crystal, space group, method, bulk modulus [GPa], observed
LaPdCu intermetallic, #189, r2SCAN, 81, -
ZrNi₄Zn intermetallic, #216, r2SCAN, 188, -
SrCu2Ga3, Cmcm, r2SCAN, 79, -
PtTl intermetallic, #194, r²SCAN+rVV10, 116, -
strontium aluminum oxide Sr₂Al₆O₁₁, #58, r2SCAN, 123, -
indium niobium oxide InNb₃O₉, #4, r2SCAN, 92, -
La₃IrPt intermetallic, #12, r2SCAN, 56, -
lithium vanadium oxide Li₂VO₃, #12, r2SCAN, 115, -
Ti₅NbFe₄ intermetallic, #123, r2SCAN, 187, -
calcium lanthanum aluminum oxide CaLaAlO₄, #107, r²SCAN+rVV10, 173, -
BaC₂O₂N₂, #167, r²SCAN+rVV10, 53, -
Y₂Pd₃Al₅ intermetallic, #72, r2SCAN, 108, -
strontium copper silicide SrCu₉Si₂, #141, r2SCAN, 119, -
sodium actinium sulfide NaAcS₂, #166, r2SCAN, 37, -
BaSm₅Al₃Si₉ON₂₀, #1, r2SCAN, 166, -
Ni, Fm-3m, r2SCAN, 219, "bulk modulus 180 GPa (fcc, approximate value)"
MoZn6, Fm-3m, r2SCAN, 109, -
Cd₂Si₂BiP₃, #5, r²SCAN+rVV10, 70, -
YW15Ru48, Fmm2, r2SCAN, 313, -
Sr4BiNbV6O22, P1, r2SCAN, 78, -
WNi₈ intermetallic, #139, r2SCAN, 241, -
Ag₁₆Sn₇TcSe₁₆S₈, #6, r²SCAN+rVV10, 44, -
hafnium gold carbide Hf₃AuC₂, #194, r2SCAN, 183, -
alpha-ZnP₂, #96, r2SCAN, 77, "bulk modulus 63.6 GPa (single crystal, ultrasonic velocities)"
bismuth oxide Bi₄O₇, #2, r²SCAN+rVV10, 91, bulk modulus 101 GPa (synchrotron powder XRD in a diamond anvil cell)
potassium calcium niobium oxide KCaNb₂O₆, #65, r²SCAN+rVV10, 176, -
bismuth zirconium telluride BiZr₄Te₃, #59, r²SCAN+D4, 45, -
BaOs4Sb12, Im-3, r2SCAN, 107, -
Mn2Al, I4/mmm, r²SCAN+rVV10, 93, -
cobalt rhodium arsenide CoRhAs, #62, r2SCAN, 203, -
BaSrV4N8, P-31m, r2SCAN, 95, -
MnCuGa intermetallic, #194, r2SCAN, 113, -